{"compound": "CoNiCu", "space_group": "Imm2", "system": "(100) surface, 4.9 Å film", "method": "PBEsol", "DOS within ~0.2 eV of EF [states/eV per atom]": 1.331, "electron spin polarization in an energy window around EF [%]": -77.67, "largest on-site spin moment [μ_B]": 1.850}
{"compound": "RhPtAl2", "space_group": "P4/mmm", "method": "PBEsol", "DOS within ~0.2 eV of EF [states/eV per atom]": 0.411, "avg. Fermi velocity vF [10⁵ m/s]": 6.018}
{"compound": "TiW2", "space_group": "P-3m1", "system": "(0001) slab, thickness t = 16.5 Å", "method": "PBE", "DOS within ~0.2 eV of EF [states/eV per atom]": 1.001}
{"compound": "Zr3N2", "space_group": "R-3c", "system": "(0001) slab, thickness t = 10.5 Å", "method": "PBE", "DOS within ~0.2 eV of EF [states/eV per atom]": 0.750}
{"compound": "Nb2CN", "space_group": "P3m1", "system": "(11-20) slab, thickness t = 9.8 Å", "method": "PBE", "DOS within ~0.2 eV of EF [states/eV per atom]": 0.555}
{"compound": "LaNi2Si", "space_group": "R-3m", "system": "(11-20) surface, 8.0 Å film", "method": "PBE", "DOS within ~0.2 eV of EF [states/eV per atom]": 0.809}
{"compound": "nickel", "space_group": "Fm-3m", "method": "PBEsol", "DOS within ~0.2 eV of EF [states/eV per atom]": 1.618, "avg. Fermi velocity vF [10⁵ m/s]": 2.964, "electron spin polarization in an energy window around EF [%]": -79.58, "largest on-site spin moment [μ_B]": 0.708, "measured": "ordered moment 0.62 μB (for Ni, neutron scattering)"}
{"compound": "WCu", "space_group": "P4/mmm", "method": "PBE", "DOS within ~0.2 eV of EF [states/eV per atom]": 0.804, "avg. Fermi velocity vF [10⁵ m/s]": 4.805}
{"compound": "L12 AuCu3", "space_group": "Pm-3m", "system": "(111) slab, thickness t = 8.6 Å", "method": "revPBE", "DOS within ~0.2 eV of EF [states/eV per atom]": 0.285}
{"compound": "B19 MoIr", "space_group": "Pmma", "system": "(001) slab, thickness t = 19.2 Å", "method": "vdW-DF-cx", "DOS within ~0.2 eV of EF [states/eV per atom]": 0.801}
{"compound": "fluorite-type cobalt disilicide", "system": "(111) slab, thickness t = 15.5 Å", "method": "rVV10", "DOS within ~0.2 eV of EF [states/eV per atom]": 0.482}
{"compound": "Mn2SbBi", "space_group": "P-6m2", "method": "PBE", "DOS within ~0.2 eV of EF [states/eV per atom]": 0.533, "avg. Fermi velocity vF [10⁵ m/s]": 5.158, "electron spin polarization in an energy window around EF [%]": 2.79, "largest on-site spin moment [μ_B]": 3.315}
{"compound": "TaNbCN", "space_group": "R3m", "method": "PBEsol", "DOS within ~0.2 eV of EF [states/eV per atom]": 0.298, "avg. Fermi velocity vF [10⁵ m/s]": 7.869}
{"compound": "ordered W0.2Mo0.8", "space_group": "Fmmm", "system": "(010) slab, thickness t = 6.7 Å", "method": "PBEsol", "DOS within ~0.2 eV of EF [states/eV per atom]": 0.957}
{"compound": "ordered Zr1.5Ti0.5N", "space_group": "Amm2", "system": "(010) slab, thickness t = 11.5 Å", "method": "PBEsol", "DOS within ~0.2 eV of EF [states/eV per atom]": 0.829}
{"compound": "Ta2CAl", "space_group": "R-3m", "system": "(11-20) slab, thickness t = 6.2 Å", "method": "MS2", "DOS within ~0.2 eV of EF [states/eV per atom]": 0.514}
{"compound": "Ni3Ga", "space_group": "Pm-3m", "method": "PBE", "DOS within ~0.2 eV of EF [states/eV per atom]": 0.917, "avg. Fermi velocity vF [10⁵ m/s]": 2.349, "electron spin polarization in an energy window around EF [%]": -47.57, "largest on-site spin moment [μ_B]": 0.275}
{"compound": "MoReSe4", "space_group": "Cm", "system": "freestanding sheet, 2L", "method": "rev-vdW-DF2", "DOS within ~0.2 eV of EF [states/eV per atom]": 0.424}
{"compound": "VWGe2Si2", "space_group": "Cmmm", "system": "(010) slab, thickness t = 16.1 Å", "method": "WC", "DOS within ~0.2 eV of EF [states/eV per atom]": 0.491}
{"compound": "MnFeCo2", "space_group": "P4mm", "system": "(110) surface, 6.9 Å film", "method": "PBEsol", "remark": "doubtful", "DOS within ~0.2 eV of EF [states/eV per atom]": 1.474, "electron spin polarization in an energy window around EF [%]": -35.58, "largest on-site spin moment [μ_B]": 3.123}
{"compound": "TiMoC2", "space_group": "R-3m", "system": "(10-10) slab, thickness t = 3.5 Å", "method": "PBE", "DOS within ~0.2 eV of EF [states/eV per atom]": 0.620}
{"compound": "body-centered cubic gold", "system": "(001) slab, thickness t = 5.0 Å", "method": "r2SCAN", "DOS within ~0.2 eV of EF [states/eV per atom]": 0.265}
{"compound": "Si5C", "space_group": "I-4m2", "method": "PBEsol+D3(BJ)", "DOS within ~0.2 eV of EF [states/eV per atom]": 0.057}
{"compound": "scandium diboride", "system": "(11-20)-cut slab, ~11 Å thick", "method": "PBE", "DOS within ~0.2 eV of EF [states/eV per atom]": 0.377}